DFT results

[r²SCAN+D4] AgInS2 in Pna2_1, (100)-oriented surface, 10.5 Å thin film: theoretical band gap = 1.2 eV; vs expt.: bulk AgInS2 (Pna21): band gap 1.98 eV (300 K, polarized electroreflectance)
[HSE12s+SOC] Y4C2Te, film with its surfaces parallel to the (11-20) planes, thickness ≈ 7 Å, indices referred to the ordered cell, S substituted for the outermost Te: theoretical band gap = 0.0 eV